Simulation summary

1. orthorhombic Cu3NbTe2Se2 (space group #35): r2SCAN and r2SCAN+rVV10 static dielectric constant 8.6
2. orthorhombic rubidium germanium bromide (space group #33), conduction-band electrons: HSE06 with spin–orbit coupling Seebeck coefficient at 300 K (doping 1e+18 per cm³) -434 μV/K, Seebeck coefficient at 300 K (doping 1e+19 per cm³) -248 μV/K, Seebeck coefficient at 300 K (doping 1e+20 per cm³) -120 μV/K, Seebeck coefficient at 300 K (doping 1e+21 per cm³) -59 μV/K
3. monoclinic lead phosphate (space group #15): r2SCAN+rVV10 mean phonon frequency (Pb) 72 cm-1, mean phonon frequency (P) 620 cm-1, mean phonon frequency (O) 458 cm-1
4. monoclinic NaCaBe2(BO3)2F (space group #9): DFT-r2SCAN largest longitudinal e 0.23 C/m², largest longitudinal d 4.2 pC/N, largest shear d 8.0 pC/N, size of hydrostatic d 0.3 pC/N, largest longitudinal g 55.7 mV m/N, largest thickness coupling k2 0.5 %
5. tetragonal Mg2HgZnSe4 (space group #121): r2SCAN+rVV10 (remark: without LO-TO splitting) highest zone-center phonon 292 cm-1
6. hexagonal Sr7H12Cl2 (space group #174), for T = 300 K: DFT-r2SCAN frequency below which heat is carried in 100 nm grains (50%) 82 cm-1, frequency below which heat is carried in 100 nm grains (90%) 125 cm-1
7. orthorhombic K2AuSb (space group #63): r2SCAN+rVV10 isochoric specific heat at 298 K 0.246 J/(g K)
8. trigonal BaCa2P2 (space group #164): r2SCAN+rVV10 vibrational free energy (50 K) 31 meV/atom, vibrational free energy (100 K) 27 meV/atom, vibrational free energy (200 K) 8 meV/atom, vibrational free energy (298 K) -22 meV/atom, vibrational free energy (600 K) -156 meV/atom, vibrational free energy (1000 K) -394 meV/atom
9. orthorhombic YCoGe2 (space group #63): DFT-r2SCAN highest mode slope 3.8 cm-1/GPa, highest mode Gruneisen parameter 1.33, least Gruneisen parameter of modes from 50 cm-1 0.8, bulk modulus 113 GPa
10. orthorhombic Ba2PtIrN2 (space group #47): DFT-r2SCAN electron phonon coupling lambda 0.11, three lowest branches share of lambda 18 %, superconducting temperature 0.00 K, superconducting temperature anisotropic 0.00 K, Sommerfeld coefficient with phonon enhancement 4.5 mJ/(K² mol of formula units), states of both spins at Fermi level 0.29 per eV per atom
11. Cu2SiS3 (space group Fdd2): DFT-r2SCAN rms displacement along one axis at 298 K (Cu) 0.121 Å, rms displacement along one axis at 298 K (Si) 0.082 Å, rms displacement along one axis at 298 K (S) 0.089 Å
12. Dy2Be2GeO7 (space group P-421m): DFT-r2SCAN volume 10.8 Å³/atom [measured: volume 11.06 Å³/atom (diffraction)]